DFT results

According to DFT (r2SCAN), WFeB2 in Pnma, no. 62 (uniaxial strain ε = -1% along [001]) has a density of states within about 0.4 eV of the Fermi energy of 0.420 states/eV per atom, a strain-induced change in total energy of 0.939 meV per atom and a uniaxial stress (+ tensile, − compressive) of -3.409 GPa. According to DFT-PBEsol, Ta2IrNi8 in C2/m, no. 12 ((001) biaxial strain, ε = -0.75%) has a density of states within about 0.4 eV of the Fermi energy of 1.013 states/eV per atom, a strain-induced change in total energy of 1.685 meV per atom and a mean in-plane normal stress in the tension-positive convention of -3.018 GPa. At the DFT-PBEsol level, Mg4ZrTaFe2Rh8 in I4/mmm, no. 139 (remark: doubtful: the average over energy may be far from the value at the Fermi level itself, and can even change the other way) shows a density of states within about 0.4 eV of the Fermi energy of 0.474 states/eV per atom and a DOS spin polarization near E_F of -43.49 %. According to DFT-PBEsol, Ni9ZnSb2 in I4/mmm, no. 139 (ordered I4/mmm structure with 67% unlike-atom pairs) has a density of states within about 0.4 eV of the Fermi energy of 0.883 states/eV per atom, an isotropic shear modulus μ (Hill approximation) of 86.33 GPa, a modulus of elasticity (Hill average) of 226.0 GPa, a highest phonon frequency at q = 0 for the cell used in the calculation of 290.4 cm-1, an E − E(P4/mmm ordering) of 2.345 meV per atom and a Voigt-Reuss-Hill Poisson ratio ν_VRH of 0.309. According to DFT-PBEsol, FePtBi6 in C2/m, no. 12 has a density of states within about 0.4 eV of the Fermi energy of 0.526 states/eV per atom. According to DFT-PBEsol, Te3MoO12 in Pmmm (on the lattice of W3MoO12) has a density of states within about 0.4 eV of the Fermi energy of 0.300 states/eV per atom. According to DFT (r2SCAN), NbV3Rh12 in Im-3m, no. 229 (at the lattice parameters of V3SbRh12) has a density of states within about 0.4 eV of the Fermi energy of 0.668 states/eV per atom. At the DFT-PBEsol level, Ag3Cd2AsO6 in C2/m, no. 12 shows a density of states within about 0.4 eV of the Fermi energy of 0.152 states/eV per atom, an isotropic shear modulus μ (Hill approximation) of 28.80 GPa, a modulus of elasticity (Hill average) of 79.88 GPa, a Voigt-Reuss-Hill Poisson ratio ν_VRH of 0.387, a longitudinal wave velocity of the polycrystalline aggregate of 4.671 km/s and a speed of sound (shear waves, polycrystal) of 2.009 km/s. At the AM05 level, hcp cobalt (magnetic ordering: 90° spiral) shows a density of states within about 0.4 eV of the Fermi energy of 1.673 states/eV per atom, a highest spin magnetic moment among all atomic sites of 1.290 μ_B and a relative energy vs. the run started with all spins parallel of 119.9 meV per Co atom. Measurements on Co (P63/mmc) find an ordered moment of 1.71 μB (powder, for Co). According to DFT-PBEsol, La6As2P3Te in C2/m, no. 12 has a density of states within about 0.4 eV of the Fermi energy of 0.241 states/eV per atom, an isotropic shear modulus μ (Hill approximation) of 42.67 GPa, a modulus of elasticity (Hill average) of 107.4 GPa, a Voigt-Reuss-Hill Poisson ratio ν_VRH of 0.258, a longitudinal wave velocity of the polycrystalline aggregate of 4.708 km/s and a speed of sound (shear waves, polycrystal) of 2.689 km/s. At the DFT (r2SCAN) level, Sr7In3O2 in Cmmm, no. 65 (+2% [100] uniaxial strain, lateral dimensions fixed) shows a density of states within about 0.4 eV of the Fermi energy of 0.420 states/eV per atom, a strain-induced change in total energy of 2.093 meV per atom and a uniaxial stress (+ tensile, − compressive) of 1.259 GPa. According to DFT (r2SCAN), Ti2NbMo5 in P4_2/mmc, no. 131 has a density of states within about 0.4 eV of the Fermi energy of 0.965 states/eV per atom and an E − E(I4/mmm ordering) of -0.447 meV per atom. According to DFT-PBEsol, Ta2Nb2SiC2 in R3m, no. 160 (ordered R3m structure with 21% unlike-atom pairs) has a density of states within about 0.4 eV of the Fermi energy of 0.587 states/eV per atom and a relative energy vs. the R3m ordering with 43% heteroatomic pairs of -18.45 meV per atom. According to DFT (r2SCAN), Ti4Pd4AgAu3 in Imm2, no. 44 has a density of states within about 0.4 eV of the Fermi energy of 0.443 states/eV per atom. According to DFT (r2SCAN), silver gallium selenide in Ama2, no. 40 has a density of states within about 0.4 eV of the Fermi energy of 0.144 states/eV per atom. At the rSCAN level, Mn3Pb in P4mm, no. 99 shows a density of states within about 0.4 eV of the Fermi energy of 0.732 states/eV per atom and a highest spin magnetic moment among all atomic sites of 3.929 μ_B. According to vdW-DF, CuSn3O4 in P4mm, no. 99 ((001) biaxial strain, ε = -2%) has a density of states within about 0.4 eV of the Fermi energy of 0.183 states/eV per atom. At the DFT (r2SCAN) level, TaRuP in Pnma, no. 62 (at the lattice parameters of TaFeP) shows a density of states within about 0.4 eV of the Fermi energy of 0.249 states/eV per atom. At the DFT (LDA) level, Co5Al6 in Immm (+1.6% uniaxial strain along [100], other dimensions held) shows a density of states within about 0.4 eV of the Fermi energy of 0.481 states/eV per atom. At the DFT (r2SCAN) level, PtCo5Al6 in Cmmm (at 4 GPa) shows a density of states within about 0.4 eV of the Fermi energy of 0.365 states/eV per atom, a DOS spin polarization near E_F of 44.65 % and a highest spin magnetic moment among all atomic sites of 0.692 μ_B. At the DFT-PBEsol level, VMoPt14 in Imm2 shows a density of states within about 0.4 eV of the Fermi energy of 1.273 states/eV per atom. At the DFT-PBEsol level, V12SnAs3 in Fm-3, no. 202 shows a density of states within about 0.4 eV of the Fermi energy of 0.936 states/eV per atom. At the DFT (r2SCAN) level, Hf8Ni4As3P in Cm, no. 8 shows a density of states within about 0.4 eV of the Fermi energy of 0.579 states/eV per atom. According to hybrid DFT (HSE06), Fe8Co4SnGe3 in P-43m, no. 215 has a density of states within about 0.4 eV of the Fermi energy of 0.473 states/eV per atom, a DOS spin polarization near E_F of -55.96 % and a highest spin magnetic moment among all atomic sites of 3.194 μ_B.